Compound, Space group, System, Method, Remark, Result, measured
FeIr4ZnGa2, P4/mmm, -, GGA-PBEsol, -, unit-cell parameter a 4.241 Å; cell length c 5.989 Å, -
ScBi2S4Br, C2/m, "I substituting for Br, 1 in 6", HSE, -, unit-cell parameter a 12.71 Å; lattice constant b 3.834 Å; cell length c 9.710 Å; ⟨d⟩ from the doped site to its 14 NNs 3.760 Å; relative variation of the volume per atom 1.077 %, -
In5Al3As2Sb6, Pm, "Te substituting for As (next to 3 Al and 1 In), 1 in 4", r²SCAN, -, unit-cell parameter a 9.088 Å; lattice constant b 4.491 Å; cell length c 12.51 Å; ⟨d⟩ from the doped site to its 4 NNs 2.847 Å; relative variation of the volume per atom 2.479 %, -
rhombohedral Ba6PdN, No. 148, "C_N defect, substitution level 1/4", r²SCAN, -, unit-cell parameter a 7.587 Å; cell length c 21.68 Å; ⟨d⟩ from the doped site to its 6 NNs 2.884 Å; relative variation of the volume per atom 1.097 %, -
orthorhombic AuCu5Zn2, No. 55, -, r²SCAN, -, unit-cell parameter a 5.293 Å; lattice constant b 10.52 Å; cell length c 3.659 Å, -
trigonal GeBi4Te7, No. 164, -, r2SCAN+rVV10, -, unit-cell parameter a 4.357 Å; cell length c 24.44 Å, "a = 4.353, c = 23.939 Å (300 K, powder XRD)"
monoclinic LiN3, No. 12, "Mg_Li defect, substitution level 1/12", r²SCAN, -, unit-cell parameter a 5.577 Å; lattice constant b 3.271 Å; cell length c 4.951 Å; ⟨d⟩ from the doped site to its 6 NNs 2.184 Å; relative variation of the volume per atom 0.956 %, -
monoclinic Fe2Co3Ni2, No. 12, -, r²SCAN, -, unit-cell parameter a 7.788 Å; lattice constant b 3.611 Å; cell length c 5.565 Å; ρ 8.733 g cm⁻³; avg. NN distance rNN 2.422 Å; cell angle beta (conventional cell) 99.48 deg, -
monoclinic TiNb2C2, No. 15, -, r²SCAN, -, unit-cell parameter a 5.372 Å; lattice constant b 9.430 Å; cell length c 5.378 Å, -
NiCO5, P1, -, r2SCAN+rVV10, "doubtful: a missing or small moment may come from starting with too little spin, or none", unit-cell parameter a 3.092 Å; lattice constant b 4.427 Å; cell length c 5.663 Å, -
rhombohedral YOCl, No. 166, "Br_Cl defect, substitution level 1/8", r2SCAN+D3(BJ), -, unit-cell parameter a 3.788 Å; cell length c 28.26 Å; ⟨d⟩ from the doped site to its 3 NNs 2.919 Å; relative variation of the volume per atom 1.416 %, -
SnHfSi2O7, C2, "Ge substituting for Si, 25% Ge", HSE, "doubtful: the cells may differ in a second way, such as a distortion that only some of them made, so their differences needn't come from the stated change", unit-cell parameter a 7.103 Å; lattice constant b 8.714 Å; cell length c 4.711 Å; relative variation of the volume per atom 2.289 %, -